Simulation summary

[WC] MnFe₂Ni₃ (space group P2/m, monoclinic): electronic density of states near the Fermi level (within about 0.2 eV) = 1.015 states/eV per atom, spin polarization ratio near the Fermi energy = 24.74 %, max. atomic spin moment ms = 2.437 Bohr magnetons
[PET-OMAD-S (machine-learned potential)] Zr₂GaSb (space group Amm2, orthorhombic): min. optical phonon freq. at Γ (imag. as negative) = 66.81 1/cm
[optB88-vdW] (010)-oriented CoPtGeSi surface (space group Pmc2₁, orthorhombic), thickness t = 6.0 Å: theoretical VBM–CBM gap = 0.0 eV
[PBE] In (space group I4/mmm), (101) surface, 13.8 Å film: surface energy γ = 0.3 J m-2; vs expt.: In (I4/mmm): mean surface energy 0.63 J/m² (generally measured just below melting point)
[PBEsol] ordered NiSb₀.₅As₀.₅ (space group P6̄m2, hexagonal): cell volume per atom = 15 Å3/atom
[SevenNet-l3i5 (machine-learned potential)] Zr3GeO8 (space group P2/m): bulk modulus B0 = 198 GPa
[HSE06@PBE] (112̄0)-oriented NaBiSSe surface (space group R3m, rhombohedral), thickness t = 8.3 Å: E_vac − E_CBM = 2.9 eV
[PBE] LiFeAs (space group P4/nmm), (100) surface, 5.7 Å film: nearest-neighbor distance averaged over all atoms = 2.417 angstrom, distance between the top and bottom atomic planes of the slab = 3.945 angstrom, shortest interatomic distance d_min = 2.297 angstrom
[r2SCAN] ordered Na₀.₇₅Li₀.₂₅H (space group Pm3̄m, cubic): direction-averaged hole mass mh (harmonic mean) = 1.070 m_0, polycrystalline shear modulus in the Voigt-Reuss-Hill approximation = 24.76 GPa, VRH-averaged elastic modulus E = 56.97 GPa, max. Γ phonon freq. (computed cell) = 951.2 1/cm, Poisson's ratio (Voigt–Reuss–Hill average) = 0.150, polycrystalline longitudinal sound velocity = 6.738 km/s
[revPBE] (100)-oriented C54 titanium digermanide surface, thickness t = 7.4 Å (remark: doubtful: it includes the strain energy of another functional's geometry): surface energy γ = 1.4 J m-2
[LDA] MnP (space group Pnma), (100) surface, 7.8 Å film (remark: doubtful): theoretical VBM–CBM gap = 0.0 eV; vs expt.: bulk MnP (Pnma): band gap 0 eV (a metal, no gap)
[PBE] copper, (001) surface slab, approx. thickness 7 Å, Ru instead of the outermost Cu: electronic density of states near the Fermi level (within about 0.2 eV) = 1.118 states/eV per atom